DFT results

Co3Ni3Cu [P63/m], (0001) surface, 10.0 Å film by r²SCAN+rVV10 (remark: doubtful: it includes the strain energy of another functional's geometry) → surface energy 2.4 J m⁻²
FeB [Cmcm] by LDA → density of states within about 0.4 eV of the Fermi energy 0.857 states/eV per atom, spin polarization P close to the Fermi level -51.37 %, maximum atom-resolved spin moment 1.050 Bohr magnetons; vs expt.: FeB (Pnma): ordered moment = 1.1 μB (for Fe, 4 K, magnetisation)
Cu6Al [R-3m], (0001) surface, 14.3 Å film by r2SCAN (remark: doubtful) → work function Φ 4.9 eV
wolframite-type scandium niobate [No. 13], As substitutional on Sc, 1-in-4 replacement by PBEsol → energy of substitution 7.0 eV